Simulation summary

When the (001) surface of MgEr2 (I4/mmm) (6.6 Å film) is calculated with DFT-PBEsol, the max. atomic spin moment m_s is 2.315 μ_B.

When cadmium incorporated on the iron sublattice in monoclinic AlFeLa₂O₆ (C2/m, monoclinic) (1 in 4) is calculated with DFT-r2SCAN (remark: not the ground state), the max. atomic spin moment m_s is 4.029 μ_B.

We ran PBEsol+U on the (001) surface of NaFeGe2O6 (C2/c) (10.5 Å film) (remark: not the ground state) and found that its max. atomic spin moment m_s is 4.294 μ_B.

When rhombohedral RuLaBa₂O₆ (R3̄, rhombohedral) is calculated with PBEsol+U (remark: not the ground state), the max. atomic spin moment m_s is 1.961 μ_B. Measurements on RuLaBa2O6 (P-1) find an ordered moment of 1.96 μB (powder, for Ru, neutron diffraction).

When tin incorporated on the aluminum sublattice in orthorhombic K₂H₂AlOF₅ (Cmcm, orthorhombic) (1 in 4) is calculated with DFT-r2SCAN (remark: doubtful: differences from other cells or methods may come from unequal k-meshes, smearings or other settings), the max. atomic spin moment m_s is 0.245 μ_B.

When the (110) face of orthorhombic VMgO₃ (Cmcm, orthorhombic) (9.3 Å film) is calculated with DFT-r2SCAN, the max. atomic spin moment m_s is 0.787 μ_B.

We ran DFT-r2SCAN on tetragonal MnNa₂SiSe₄ (P4̄, tetragonal) and found that its max. atomic spin moment m_s is 4.405 μ_B.

When the (10-11) surface of Co (P6/mmm) (9.8 Å film) is calculated with DFT-HSE06, the max. atomic spin moment m_s is 2.131 μ_B.

When monoclinic MnSb₄Se₇ (C2/m, monoclinic) is calculated with TM (remark: not the ground state), the max. atomic spin moment m_s is 4.321 μ_B.

When hexagonal VSe₂ (P6₃/mmc, hexagonal) is calculated with HSE06+D3(BJ), the max. atomic spin moment m_s is 1.559 μ_B.

When a 2D sheet of hexagonal NiCl₂ (P6₃mc, hexagonal) (2 layers) is calculated with TASK, the max. atomic spin moment m_s is 1.592 μ_B.

When a 2D sheet of trigonal Mn₂CdBr₆ (P3̄1m, trigonal) (2 layers) is calculated with DFT-HSE06, the max. atomic spin moment m_s is 4.566 μ_B.

When Zn substituting for In (site 2 of 6) in In6Se5S (P3m1) (1 in 18) is calculated with DD-RSH-CAM, the max. atomic spin moment m_s is 0.132 μ_B.

We ran DFT (LDA) on the (112̄0) face of trigonal BiRhBaO₆ (P312, trigonal) (10.8 Å film) and found that its max. atomic spin moment m_s is 0.602 μ_B.

We ran DFT (LDA) on the (100) face of tetragonal NiCoMo₂ (I4/mmm, tetragonal) (3.7 Å film) and found that its max. atomic spin moment m_s is 0.000 μ_B.

We ran EV93 on monoclinic V₂In₂O₇ (C2/m, monoclinic) and found that its max. atomic spin moment m_s is 1.009 μ_B.

We ran DFT-HSE06 on trigonal Fe₂LaBa₃O₉ (P3̄m1, trigonal) and found that its max. atomic spin moment m_s is 3.242 μ_B.

We ran DFT-r2SCAN on monoclinic BiGdS₃ (Cm, monoclinic) and found that its max. atomic spin moment m_s is 6.758 μ_B.

We ran HISS on the (100) face of orthorhombic VCuK₂Se₄ (Fddd, orthorhombic) (4.2 Å film) and found that its max. atomic spin moment m_s is 2.532 μ_B.

We ran DFT-PBEsol on a neutral vacant molybdenum site (site 2 of 3) in trigonal Mo₃TiSe₄Te₄ (P3m1, trigonal) (36-atom cell) and found that its max. atomic spin moment m_s is 0.000 μ_B.

We ran LDA+U on monoclinic MnC₆N₆H₈O₂ (C2/m, monoclinic) and found that its max. atomic spin moment m_s is 4.575 μ_B.

We ran DFT-HSE06 on a slab cut parallel to the (110) plane of RuBa₂NaO₆ (about 12 Å thick) and found that its max. atomic spin moment m_s is 0.582 μ_B.

When the (001) face of cubic AlCr₄Te₈ (F4̄3m, cubic) (16.6 Å film) is calculated with DFT-HSE06, the max. atomic spin moment m_s is 3.425 μ_B.

We ran HISS on monoclinic CrSc₂F₈ (C2/m, monoclinic) and found that its max. atomic spin moment m_s is 3.326 μ_B.